{"formula": "monoclinic CsZnAsTe3", "sg": "P2_1/m", "xc": "r2SCAN+rVV10", "energy above hull [meV/atom]": 32, "cohesive energy [eV/atom]": 2.71, "density [g/cm³]": 5.22, "formation energy with spin-orbit coupling [eV/atom]": -0.535}
{"formula": "orthorhombic GeO2 (germanium dioxide)", "sg": "Pna2_1", "xc": "r²SCAN", "volume [Å³/atom]": 15.4, "experiment": "GeO2 (P42/mnm): volume 9.20 Å³/atom (diffraction)"}
{"formula": "Y8CoIn3", "sg": "P63mc", "xc": "r²SCAN", "shear modulus [GPa]": 32.0, "Young's modulus [GPa]": 80.2, "Poisson ratio": 0.25, "density [g/cm³]": 5.60, "hydrostatic bulk modulus [GPa]": 53.7, "universal anisotropy index": 0.30}
{"formula": "orthorhombic Ba4Te3S", "sg": "Pmmm", "xc": "r2SCAN+rVV10 shifted to the HSE06 gap", "refractive index at 589 nm (along a)": 2.49, "refractive index at 589 nm (along b)": 2.48, "refractive index at 589 nm (along c)": 2.49}
{"formula": "ZrTiPdAg", "sg": "P4mm", "xc": "r²SCAN", "volume [Å³/atom]": 17.8}
{"formula": "orthorhombic La3Ni", "sg": "Cmcm", "xc": "r²SCAN", "magnetisation [T]": 0.006, "spin polarisation at Fermi level [%]": -10}
{"formula": "tetragonal YCuIn2", "sg": "I4/mmm", "xc": "r²SCAN", "width of hyperbolic range [eV]": 0.00, "mean interband ε2 from 800 to 2500 nm": 43}
{"formula": "orthorhombic Y3Zn9Sn2", "sg": "Immm", "xc": "r²SCAN", "electrons per atom (filled shells, Y 4d)": 2.7, "band centre from the Fermi level (filled shells, Y 4d) [eV]": -2.07, "electrons per atom (filled shells, Zn 3d)": 10, "band centre from the Fermi level (filled shells, Zn 3d) [eV]": -7.55, "electrons per atom (filled shells, Sn 5s)": 1.6, "band centre from the Fermi level (filled shells, Sn 5s) [eV]": -7.86}
{"formula": "cubic ScNiRhSn", "sg": "F-43m", "xc": "r²SCAN", "mean Bader charge (Sc) [e]": 1.56, "mean Bader charge (Ni) [e]": -0.49, "mean Bader charge (Rh) [e]": -1.20, "mean Bader charge (Sn) [e]": 0.14}
{"formula": "Ba3LaRuIrO9", "sg": "P63mc", "case": "99Ru Mössbauer spectrum", "xc": "r²SCAN", "isomer shift against Ru metal (Ru) [mm/s]": 0.06, "quadrupole coupling (Ru) [mm/s]": 0.11, "field gradient Vzz (Ru) [×10²¹ V/m²]": 1.46, "field gradient's asymmetry (Ru)": 0.04}
{"formula": "orthorhombic BaVSi2O7", "sg": "Cmcm", "xc": "r2SCAN+U", "largest spin moment within a sphere [μB]": 0.71}
{"formula": "rhombohedral Mg3MoO6", "sg": "R3", "xc": "r²SCAN", "gap slope with pressure [meV/GPa]": 7.5, "calculated gap slope with log volume [eV]": -1.13, "calculated least direct gap slope with log volume [eV]": -1.21, "hydrostatic bulk modulus [GPa]": 150}
{"formula": "monoclinic Ba8SrPt4", "sg": "C2/m", "xc": "r²SCAN", "states at the Fermi level per eV per atom of its element (Ba 5d)": 0.46, "states at the Fermi level per eV per atom of its element (Sr 4d)": 0.86, "states at the Fermi level per eV per atom of its element (Pt 5d)": 0.036}
{"formula": "rhombohedral La3Rh2Pt7", "sg": "R-3m", "xc": "r²SCAN", "electrons per atom (filled shells, Pt 5d)": 8.9, "band centre from the Fermi level (filled shells, Pt 5d) [eV]": -3.63}
{"formula": "monoclinic NaRuOBr4", "sg": "C2/m", "xc": "r2SCAN+rVV10", "largest spin moment within a sphere [μB]": 0.28}
{"formula": "monoclinic BaSr2Al2P4", "sg": "C2/m", "xc": "r2SCAN+rVV10", "electron density of states mass [m_e]": 0.58, "effective density of conduction states at 300 K [per cm³]": 1.1e+19, "distance to the next conduction band [eV]": 0.82, "hole mass [m_e]": 0.54, "hole density of states mass [m_e]": 0.99, "effective density of valence states at 300 K [per cm³]": 2.5e+19}
{"formula": "VMo5", "sg": "Cmmm", "xc": "r²SCAN", "resistivity times mean free path along worst axis [×10⁻¹⁶ Ω m²]": 8.18}
{"formula": "cubic TlAlO2", "sg": "Fd-3m", "xc": "HSE", "calculated band gap [eV]": 3.44}
{"formula": "monoclinic Ni3PtSi4", "sg": "P2_1/m", "xc": "r²SCAN", "interband ε2 (0.5 eV)": 42, "interband ε2 (0.75 eV)": 21, "interband ε2 (1 eV)": 15, "interband ε2 (1.25 eV)": 14, "interband ε2 (1.5 eV)": 16, "interband ε2 (2 eV)": 18}
{"formula": "C14H28N4O18S2V2", "sg": "P-1", "xc": "r2SCAN+rVV10", "elastic constant (C44) [GPa]": 16.2, "elastic constant (C55) [GPa]": 13.3, "elastic constant (C66) [GPa]": 13.5, "elastic constant (C14) [GPa]": 1.2, "elastic constant (C15) [GPa]": 1.6, "elastic constant (C16) [GPa]": 4.6}
{"formula": "orthorhombic yttrium barium copper oxide", "xc": "r²SCAN", "electrons per atom (filled shells, O 2p)": 5.1, "band centre from the Fermi level (filled shells, O 2p) [eV]": -2.71}
{"formula": "monoclinic HoCoB5O10", "sg": "P2_1/c", "xc": "r2SCAN+U shifted to the HSE06 gap", "remark": "4f levels left out", "onset of direct absorption at 1 per μm [eV]": 5.06, "calculated onset above band gap [eV]": 0.02, "onset of direct absorption at 10 per μm [eV]": 7.81, "direct absorption at 589 nm [per μm]": 0.00, "efficiency of an ideal solar cell 0.5 μm thick by direct absorption [%]": 0.0}
{"formula": "monoclinic Cs2UCd2As4", "sg": "C2/m", "xc": "r2SCAN+rVV10", "net magnetic moment [μB/atom]": 0.00}
{"formula": "orthorhombic CoPO4 (cobalt(III) phosphate)", "sg": "C222_1", "xc": "r2SCAN+U", "nearest neighbours (P–O) [Å]": 1.53, "nearest neighbours (Co–O) [Å]": 1.85}